Formula	Symmetry	System	Functional	Remark	Magnetic moment [μB/atom]	measured
NaFe3AlSi	Immm	-	GGA-PBE	-	1.01	-
Sr4Ni7Sn9	P-4m2	-	GGA-PBE	-	0.00	-
chromium tantalate (CrTaO4)	Cmmm	-2% biaxial strain in the (001) plane	GGA-PBE	-	0.50	-
TaMnRuAl	F-43m	-1.5% biaxial strain in the (001) plane, other dimensions held	GGA-PBE	-	0.24	-
WMoZn12	R-3m	-3% biaxial strain in the (0001) plane	GGA-PBE	-	0.02	-
bcc iron	-	-	GGA-PBE	-	2.19	saturation moment per atom = 2.2 μB (bcc)
O3-type NaVS2	-	-	GGA-PBEsol	not the ground state	0.50	-
Mn2PtPd	Pmmm	+3.6% uniaxial strain along [100], other dimensions held	GGA-PBE	-	0.00	-
MnFe2Ni3	C2/m	-	BLYP	-	1.55	-
K2VGe3O9	P63/m	-	r2SCAN meta-GGA	-	0.00	-
BiNi	P6_3/mmc	on the lattice of BiPd	GGA-PBE	-	0.00	-
MnSiCl6	R3	-	DFT-LDA	-	0.62	-
scacchite (MnCl2)	R-3m	-	r2SCAN+rVV10	not the ground state	1.67	-
Eu3Sb2As2	Fdd2	-	PBE+U	-	3.00	-
full-Heusler TiCo2Sn	-	-	GGA-PBEsol	-	0.49	saturation moment per atom = 0.5275 μB
Ag3CuCo2Sn2	Amm2	-	r2SCAN meta-GGA	-	0.41	-
lanthanum ferrite (LaFeO3)	R3m	-	HSE06 hybrid DFT	-	0.00	LaFeO3 (orthorhombic perovskite, Pnma): saturation moment per atom = 0.0088 μB (single crystal, in a saturating field, weak ferromagnetic moment of canted antiferromagnet)
CaLu2CrO6	R-3	-	GGA-PBEsol	-	0.20	-
BiFePbO5	C2/m	-	PBE+U	-	0.00	-
La2FeGaO6	R-3	-	LDA+U	not the ground state	0.50	-
Li10CoSn3O12	C2	-	r2SCAN meta-GGA	-	0.12	-
α′-CoFe	-	+3% uniaxial strain along [111]	r2SCAN meta-GGA	-	2.39	unstrained CoFe (Pm-3m): saturation moment per atom = 2.42 μB (ordered alloy)
CuSn2ZnO4	Imm2	at 3 GPa	r2SCAN+rVV10	-	0.12	-
Fe4Co5Pt	Cmmm	-1% uniaxial strain along [001]	GGA-PBEsol	-	1.93	-
Mn	I4/mmm	-	GGA-PBEsol	-	0.00	-
dinickel germanide (Ni2Ge)	P6_3/mmc	on the lattice of Pt2Ge	AM05	-	0.00	-
Ba3VIr2O9	P6_3/mmc	-	r2SCAN meta-GGA	-	0.07	-
HFeO2	P-1	at 4 GPa	PBEsol+U	-	0.00	-
Fe5CoSe6	P-3m1	+1.5% uniaxial strain along [11-20]	r2SCAN meta-GGA	doubtful: the cells may be in different spin or electronic states, so their differences needn't come from the stated change	1.33	-
B2 platinum manganese	-	-	optB86b-vdW	not the ground state	2.22	-
CaMnZnF6	P-31c	-	PBE+U	-	0.56	-
Mn2PtNi	Cmmm	-	GGA-PBE	-	2.14	-